[PET-OMAD-S (machine-learned potential)] HgKCl3 in Pm-3m, cubic: bulk modulus B_0 = 34 GPa
[PET-OMat-S (machine-learned potential)] MgSiAs2 in Pna21, orthorhombic: bulk modulus B_0 = 57 GPa
[PBE] α-Al: bulk modulus B_0 = 80 GPa [experiment: bulk modulus 76 GPa (polycrystal, average value)]
[LDA] BeAu in Pm-3m, cubic (remark: doubtful): bulk modulus B_0 = 188 GPa
[PBEsol] wurtzite InN: bulk modulus B_0 = 136 GPa [experiment: bulk modulus 126 GPa (wurtzite)]
[CHGNet 0.3.0 (machine-learned potential)] CsCl-type AlCo: bulk modulus B_0 = 170 GPa [experiment: bulk modulus 162 GPa]
[PET-OMAD-S (machine-learned potential)] InGaAsSb in Pmm2: bulk modulus B_0 = 50 GPa
[SevenNet-0 (machine-learned potential)] RuCo2PtSi4 in R-3m (remark: doubtful: it relaxed to a cell whose proportions differ from the given one's by over 8%): bulk modulus B_0 = 190 GPa
[PET-OMat-S (machine-learned potential)] NiMnFe in P3m1, trigonal: bulk modulus B_0 = 123 GPa
[PBEsol] face-centered cubic Zr: bulk modulus B_0 = 96 GPa [experiment: Zr (hcp, P63/mmc): bulk modulus 89.8 GPa (polycrystal, 298 K)]
[LDA] rock-salt YS in Fm-3m: bulk modulus B_0 = 114 GPa [experiment: bulk modulus 93 GPa (powder, high-pressure energy-dispersive XRD)]
[PBEsol] SiS2 in P3221, trigonal: bulk modulus B_0 = 35 GPa
[PBE] Ag3Zn in Pm-3m, cubic: bulk modulus B_0 = 90 GPa
[MACE-MPA-0 (machine-learned potential)] Bi2ScAlO6 in C2/m: bulk modulus B_0 = 111 GPa
[PET-OMAD-S (machine-learned potential)] Pd4Au in R-3m, rhombohedral: bulk modulus B_0 = 184 GPa
[PET-OMat-S (machine-learned potential)] ordered Hf0.8Zr0.2N in R-3m, rhombohedral: bulk modulus B_0 = 249 GPa
[PBE] delta-NbN: bulk modulus B_0 = 310 GPa [experiment: bulk modulus 348 GPa]
[PET-OMat-S (machine-learned potential)] OsFe3B4 in Pm: bulk modulus B_0 = 238 GPa
[MACE-MPA-0+D3(BJ) (machine-learned potential)] SnTiBa2O6 in Fm-3m, cubic: bulk modulus B_0 = 155 GPa
[PBEsol] ordered Mg0.75Zn0.25S in Pm-3m, cubic: bulk modulus B_0 = 83 GPa
[PET-OMat-S (machine-learned potential)] FePt3B4 in Pm: bulk modulus B_0 = 242 GPa
[PBE] Al2PtCo in P4/mmm, tetragonal: bulk modulus B_0 = 179 GPa
[PET-OMat-S (machine-learned potential)] MnZrBa2O6 in P4/mmm, tetragonal: bulk modulus B_0 = 133 GPa
[MACE-MPA-0 (machine-learned potential)] Pb3HfZrNbO9 in P3m1: bulk modulus B_0 = 121 GPa